Formula	Space group	Case	Functional	Remark	Work function [eV]	measured
BaSi	Cmcm	(100) surface, 9.9 Å film	BLYP	-	0.79	-
TiMoN2(10-10) surface	P-3m1, #164	film thickness 7.4 Å	PBEsol	-	4.45	-
MnP-type CrP(001) surface	-	film thickness 11.8 Å	WC	doubtful	4.88	-
HfSi2	-	thin (001)-oriented layer, thickness ~9 Å, Ta replacing the outermost Hf atoms	r²SCAN	-	4.48	-
TiS2	P-3m1, #164	two-dimensional crystal, 5-layer	RPBE	-	5.72	-
CaB6(110) surface	Pm-3m, #221	film thickness 8.8 Å	LDA	-	5.37	CaB6 (Pm-3m): work function = 2.86 eV (thermionic emission)
CsCl-type RuSi	Pm-3m	(110) surface, 12.3 Å film	r²SCAN	-	4.98	-
MnPSe3	-	sheet	PBE	-	4.64	-
PTaC2(11-20) surface	R3m, #160	film thickness 15.2 Å	rev-vdW-DF2	-	3.94	-
4H-Ag(0001) surface	-	film thickness 16.5 Å	LDA	-	4.86	Ag (Fm-3m): work function = 4.52 eV
HfSnS2Se2	Pm, #6	two-dimensional crystal, layer number N = 1	HSE06	doubtful	6.17	-
WP(11-20) surface	P-6m2, #187	film thickness 6.4 Å	PBE	-	4.39	-
rutile VO2	P42/mnm	(100) surface, 4.6 Å film	PBE	-	5.52	VO2 (P21/c): work function = 4.81 eV
Co4Pt2Ni	C2/m	(100) surface, 8.5 Å film	PBEsol	-	4.98	-
Nb2CN(010) surface	Pmmn, #59	film thickness 8.8 Å	PBEsol	-	3.36	-
InSb(010) surface	Pmmn, #59	film thickness 9.1 Å	optB86b-vdW	-	4.64	InSb (F-43m): work function = 4.77 eV (300 K, photoelectric emission)
FeSe	P4/nmm, #129	two-dimensional crystal, layer number N = 1	LDA	doubtful	4.59	FeSe (P4/nmm): work function = 5.05 eV (on the (001) face, by laser photoemission, on a cleaved crystal)
NiZnGaBi(11-20) surface	P3m1, #156	film thickness 6.1 Å	LDA	-	4.72	-
HfC	-	thin (001)-oriented layer, thickness ~12 Å, W replacing the outermost Hf atoms	WC	-	4.09	-
WN(10-10) surface	P6_3mc, #186	film thickness 7.5 Å	PBEsol	-	4.42	WN (phase not stated): work function = 5 eV (capacitor top electrode material)
Cu(001) surface	-	film thickness 3.6 Å	r2SCAN+rVV10	-	4.73	work function = 4.6 eV (single crystal, (001) face)
MgZrSb2	R-3m	(11-20) surface, 6.0 Å film	PBE	-	4.19	-
NiAs-type NiBi(10-10) surface	-	film thickness 7.1 Å	PBEsol	-	4.34	-
CuAl2S4	-	neutral S vacancy (V(S)) (next to 3 Cu) in a sheet, supercell of 28 atoms	PBE+D3	doubtful	6.24	-